First-principles data

Formula & Symmetry & Method & Volume [Å³/atom] & measured \\
\hline
SrRuO$_{3}$ & I4/mcm & PBE & 12.4 & SrRuO3 (Pnma): volume = 12.08 Å³/atom (diffraction) \\